Calculated properties

Crystal  Space group  Functional  Remark  Result  observed
hcp cadmium metal  -  r²SCAN, Reuss's bound, as under hydrostatic pressure  -  B0 41 GPa  bulk modulus 46.74 GPa (hexagonal close-packed)
CeSn3  Pm-3m  PET-OMat, Reuss's bound at 300 K, on a structure that the potential relaxed and DFT didn't  -  B0 55 GPa  bulk modulus 54 GPa
orthorhombic copper germanate  Pmma  RPBE  it relaxed far from the starting structure; in its own antiferromagnetic order  magnetic moment per atom 0.00 μB/atom  -
tetragonal BiOCl  P4/nmm  r²SCANh  -  computed direct gap Eg^dir 4.12 eV  smallest direct gap 3.5 eV (298 K, optical absorption)
NaCl-type cesium fluoride  -  PBE0  -  shear modulus of a randomly oriented polycrystal 10.1 GPa; polycrystalline Young's modulus E 26.2 GPa; Poisson's ratio of a randomly oriented polycrystal 0.304; c11 40.8 GPa; c12 13.0 GPa; c13 13.0 GPa  shear modulus 9.61 GPa (NaCl structure, polycrystal, 298 K, Voigt-Reuss-Hill average of single-crystal constants, from single-crystal elastic constants), Young's modulus 25.41 GPa (NaCl structure, polycrystal, 298 K, Voigt-Reuss-Hill average of single-crystal constants, from single-crystal elastic constants), Poisson's ratio 0.323 (NaCl structure, polycrystal, 298 K, Voigt-Reuss-Hill average of single-crystal constants, from single-crystal elastic constants), C11 44.06 GPa (NaCl structure), C12 15.4 GPa (rocksalt)
Ru2VSi  Fm-3m  B3LYP  in its own antiferromagnetic order  magnetic moment per atom 0.00 μB/atom  -
LiSrAlF6  P-31c  LDA  -  shear modulus of a randomly oriented polycrystal 33.2 GPa; polycrystalline Young's modulus E 86.5 GPa; Poisson's ratio of a randomly oriented polycrystal 0.302; c11 113 GPa; c12 47.3 GPa; c13 55.6 GPa  Young's modulus 109 GPa (trigonal, 300 K)
Mn3B4  Immm  optB88-vdW  -  atomic volume 8.0 Å^3/atom  volume 8.24 Å³/atom (diffraction)